Calculated properties

SnRbCsF₆ (P3m1, no. 156) by LDA => mean atomic volume 17 Å³/atom
Ga₄P₃Sb (Amm2, no. 38) by GFN1-xTB (tight binding) => mean atomic volume 24 Å³/atom
corundum-type V2O3 (R-3c), +2% uniaxial strain along [1-100] by PBE => mean atomic volume 10 Å³/atom [experimental value: unstrained V2O3 (R-3c): volume 9.91 Å³/atom (diffraction)]
SnSi₇ (Pm, no. 6) by PET-OMat-S (machine-learned potential) => mean atomic volume 22 Å³/atom
linnaeite (cobalt(II,III) sulfide) by LDA => mean atomic volume 13 Å³/atom [experimental value: volume 14.91 Å³/atom (diffraction)]
Ge₂SbInSe₅ (P3m1, no. 156) by LDA => mean atomic volume 23 Å³/atom
wurtzite copper monochloride (P6₃mc, no. 186), +0.5% biaxial strain in the (0001) plane by PBE => mean atomic volume 20 Å³/atom [experimental value: unstrained CuCl (P63mc): volume 21.25 Å³/atom (diffraction)]
Mo₂Ni (P-3m1, no. 164) by EAM (force field) => mean atomic volume 16 Å³/atom